DFT results

With PBEsol, we obtain for CaO2 (C2/c) (+3% uniaxial strain along [010], other dimensions held) a static dielectric constant of 10.3. Calculations on monoclinic BiLaNa2Te3S (Pm, #6) with r²SCAN yield a static dielectric constant of 22.4. Calculations on tetragonal ordered Sn0.75Ge0.25O2 (P-4m2, #115) with r²SCAN yield a static dielectric constant of 15.1. With r²SCAN, we obtain for SrZnO2 (R-3m) (-1% biaxial strain in the (10-10) plane) a static dielectric constant of 6.4. Calculations on AuCu2VSe4 (P-42m) with PBEsol (remark: doubtful) yield a static dielectric constant of 9.9. With PBEsol, we obtain for CsK3Ag2Sb2 (Pm) (remark: doubtful) a static dielectric constant of 12.5. With r²SCAN, we obtain for orthorhombic CuBSSe (I212121, #24) a static dielectric constant of 9.6. Calculations on monoclinic InLiMg2Se4 (Cm, #8) with PBEsol (remark: doubtful) yield a static dielectric constant of 8.7. With PBEsol, we obtain for BaZrF6 (Fm-3m) a static dielectric constant of 5.7. Calculations on LaCN2F (P21/m) with PBEsol yield a static dielectric constant of 13.8. Calculations on monoclinic ZnMg4S2Te2Se (Cm, #8) with PBEsol yield a static dielectric constant of 8.2. With PBEsol, we obtain for trigonal ordered Ge0.2Si0.8C (P3m1, #156) a static dielectric constant of 10.7. Calculations on trigonal ordered Sc0.5In0.5N (P-3m1, #164) with PBEsol (remark: doubtful) yield a static dielectric constant of 43.2. Calculations on AgNaSn2Cl6 (R3) with r²SCAN yield a static dielectric constant of 8.3. With LDA, we obtain for tetragonal Be2ZnMgSe4 (I-4, #82) a static dielectric constant of 8.5. Calculations on hexagonal LuLaO3 (P63/mmc, #194) with PBEsol yield a static dielectric constant of 18.6. Experimentally, LuLaO3 (perovskite, Pnma) has a static permittivity of 22 (single crystal). With r²SCAN, we obtain for hexagonal ScKTe2 (P63/mmc, #194) (at the lattice parameters of RbScTe2) a static dielectric constant of 15.3. Calculations on monoclinic BaHBrCl (Pm, #6) (biaxial ε∥ = +0.5%, (001) plane) with r2SCAN+D4 yield a static dielectric constant of 8.0. With PBEsol, we obtain for 15R-ZnS (-3% [1-100] uniaxial strain) a static dielectric constant of 8.8. Measurements on unstrained ZnS (F-43m) find a static permittivity of 8.32 (experimental value quoted from earlier work). Calculations on Ga2Al3P4As (Imm2) with r²SCAN yield a static dielectric constant of 10.4. Calculations on TiO2 (C2/m) with PBEsol yield a static dielectric constant of 55.2. As measured, TiO2 (phase not stated) has a static permittivity of 100 (typical value). Calculations on CdGa2O4 (Fd-3m) (on the lattice of CdIn2O4) with r2SCAN+D3(BJ) yield a static dielectric constant of 25.4. With PBEsol, we obtain for monoclinic TlBi2O4F (C2/m, #12) a static dielectric constant of 40.0. With PBEsol, we obtain for Mg2CuInS4 (I-42m) (remark: doubtful) a static dielectric constant of 8.8. Calculations on Mg2ZnO3 (Immm) with PBEsol yield a static dielectric constant of 14.3. Calculations on monoclinic TlSbF6 (C2/m, #12) (biaxial ε∥ = +0.5%, (001) plane) with PBEsol yield a static dielectric constant of 7.5. Calculations on trigonal Zn2Ba2O2SeTe (P3m1, #156) with r²SCAN yield a static dielectric constant of 11.6. Calculations on HfZrN2O (I4mm) with PBEsol yield a static dielectric constant of 13.6. Calculations on CaO (shear strain of +1.8% between the [110] and [001] directions) with r2SCAN+D4 yield a static dielectric constant of 13.8. Measurements on unstrained CaO (Fm-3m) find a static permittivity of 11.95 (298 K). With PBEsol, we obtain for tetragonal scheelite NbLuO4 a static dielectric constant of 23.2. In experiments on NbLuO4 (C2/c), the static permittivity is 17.4 (ceramic, microwave frequency (GHz)). Calculations on orthorhombic Ca2BaNa3P2Sb (Amm2, #38) with r2SCAN+D4 (remark: doubtful) yield a static dielectric constant of 22.7. Calculations on cubic Li4HF3 (Pm-3m, #221) (shear strain of +2.25% between the [110] and [001] directions) with PBEsol yield a static dielectric constant of 9.9.